Computed values

According to PBEsol, AuCd4Pt3 (P4/mmm) (using the Pt3AuZn4 cell parameters) has a calculated bandgap energy of 0.00 eV.

According to MS2, SnPtS4 (C2/m) has an effective mass of electrons of 0.64 m_0.

At the PET-MAD-S 1.6 (machine-learned potential) level, Pb5Sn2Te7 (Immm) shows an enthalpy of formation of -0.45 eV/atom.

According to HSE06+D3(BJ), Mo2S4Te2V (P3m1) (using the WMo2S4Te2 cell parameters) has a magnetic moment of 0.13 μ_B/atom.

At the r2SCAN level, Co2CuZr3 (Cmmm) shows an enthalpy of formation of -0.16 eV/atom.

According to r2SCAN, MoRu6 (C2/m) (biaxial ε∥ = -2.4%, (001) plane) has an electronic DOS in a window of about ±0.2 eV centered on the Fermi energy of 0.979 states/eV per atom, an E_strained − E_unstrained of 29.02 meV atom⁻¹ and a half-trace of the in-plane stress tensor (compression negative) of -14.48 GPa.

At the RS-DDH level, CH7F5N6O2S (P-1) (at 1 GPa) shows a calculated bandgap energy of 7.12 eV.

According to MS2, Ti6ZnGa (Pm-3) (remark: doubtful: it includes the strain energy of another functional's geometry) has an enthalpy of formation of -0.22 eV/atom.

At the HSE06 level, AlFe2Mn (F-43m) (remark: not the ground state) shows a magnetic moment of 2.19 μ_B/atom. Measurements on AlFe2Mn (Fm-3m) find a saturation moment per atom of 0.33 μB (spontaneous magnetisation).

At the HSE06 level, AgBC4PN3 (R3m) (-2.4% uniaxial strain along [11-20]) shows an effective mass of electrons of 3.43 m_0.

At the AM05 level, LaLuMgO4 (Aem2) (P = 4 GPa) (remark: doubtful) shows a harmonic mean of the directional hole effective masses of 1.808 m_0.

At the LDA level, Br2I2Sn (C2/c) shows an effective mass of electrons of 0.88 m_0.

At the LDA level, 2H-tungsten(IV) selenide (P63/mmc) (sheared by +2.25% between the [1-100] and [11-20] axes) shows a calculated bandgap energy of 0.81 eV. As measured, unstrained WSe2 (P63/mmc) has a band gap of 1.2 eV (indirect).

According to PET-OMAD-S+D3(BJ) (machine-learned potential), Ga2SeTe2 (Imm2) has a min. optical phonon freq. at Γ (imag. as negative) of 50.17 cm⁻¹.

According to HSE06, PbCdF4 (C2/m) (on the lattice of PbCuF4) has an effective mass of electrons of 0.52 m_0.

According to GFN1-xTB (tight binding), open-framework elemental silicon (Si24) (uniaxial strain ε = +1.6% along [001]) has a harmonic mean of the directional hole effective masses of 0.448 m_0, an E_strained − E_unstrained of 1.746 meV atom⁻¹ and a uniaxial tensile stress (negative in compression) of 1.469 GPa. Experiment gives unstrained Si (Fd-3m) a hole mass of 0.56 m_e (single value).

According to MS1, YMnCuP2 (I-4m2) (remark: not the ground state) has an electronic DOS in a window of about ±0.2 eV centered on the Fermi energy of 0.346 states/eV per atom, a near-EF spin polarization of -23.62 % and a highest spin moment of any atom of 1.913 μ_B.

According to PET-OMat-S (machine-learned potential), Co3MnNi3Pd (Amm2) has a volume of 11.7 A^3/atom.

At the r2SCAN level, S2Se4TaW2 (P3m1) shows an electronic DOS in a window of about ±0.2 eV centered on the Fermi energy of 0.298 states/eV per atom.

According to LDA+U, ClCr2ISe2 (Pmm2) (biaxial ε∥ = +3%, (001) plane) has a highest spin moment of any atom of 3.152 μ_B.

At the r2SCAN+D3(BJ) level, TiSnPtSe6 (P3m1) (+2% uniaxial strain along [1-100], other dimensions held) shows a mean nearest-neighbour distance of 2.595 Å, a shortest Ti–X distance (X in the first shell) of 2.588 Å and a first-shell Ti bond distance (max.) of 2.617 Å.

At the HSE06 level, Co3Fe2Pt4 (C2/m) shows a calculated bandgap energy of 0.00 eV.

At the r2SCAN level, AsGeLa4Se2 (Imma) (Imma ordering, 62% unlike pairs) shows an electronic DOS in a window of about ±0.4 eV centered on the Fermi energy of 0.302 states/eV per atom and a relative energy vs. P2/m ordering of 4.502 meV atom⁻¹.

At the r2SCAN+D3(BJ)-ATM level, Al4AsB2N4P (Cm) shows a calculated bandgap energy of 0.91 eV.

According to PBEsol, As2Cu2GeHf2Si (P-4m2) has an electronic DOS in a window of about ±0.2 eV centered on the Fermi energy of 0.163 states/eV per atom, a GH of 80.38 GPa, a VRH Young's modulus of 202.0 GPa, an elastic constant C11 of 251.4 GPa, an elastic constant C12 of 93.09 GPa and an elastic constant C13 of 93.35 GPa.

At the PET-MAD-S 1.6 (machine-learned potential) level, AlPo2Tl (I4/mcm) shows a GH of 11.29 GPa, a VRH Young's modulus of 29.10 GPa, an elastic constant C11 of 30.05 GPa, an elastic constant C12 of 16.30 GPa, an elastic constant C13 of 16.23 GPa and an elastic constant C33 of 56.88 GPa.

At the BEEF-vdW level, Mn3Fe3Co2Pd2 (P4mm) shows a magnetic moment of 2.16 μ_B/atom.

At the r2SCAN level, Au5Cd (P-62m) shows a volume of 17.9 A^3/atom.

At the SOGGA11 level, CoPt3 (C2/m) (+−+− spin arrangement) shows an electronic DOS in a window of about ±0.4 eV centered on the Fermi energy of 1.553 states/eV per atom, a highest spin moment of any atom of 1.780 μ_B and an energy relative to the state initialized with parallel spins of 203.0 meV per Co atom. In experiments on CoPt3 (L1_2 ordered, Pm-3m), the ordered moment is 1.64 μB (for Co, bulk, chemically ordered, polarized neutron scattering).

According to PBEsol, Fe5Mn3 (I4/mmm) has a bulk modulus K of 248 GPa.

At the r2SCAN+D3(BJ) level, GaSeTeTl (R3m) shows a GH of 13.80 GPa, a VRH Young's modulus of 34.91 GPa, an elastic constant C11 of 62.63 GPa, an elastic constant C12 of 19.04 GPa, an elastic constant C13 of 12.05 GPa and an elastic constant C33 of 29.28 GPa.

According to r2SCAN, F2O6ScSe2Y (Pm) (biaxial ε∥ = +1.6%, (010) plane) has a length of lattice vector a of 4.321 Å, a b-axis lattice constant of 6.811 Å, a length of lattice vector c of 6.530 Å, a mass density of 3.693 g cm⁻³, a mean nearest-neighbour distance of 1.853 Å and a shortest Y–X distance (X in the first shell) of 2.156 Å.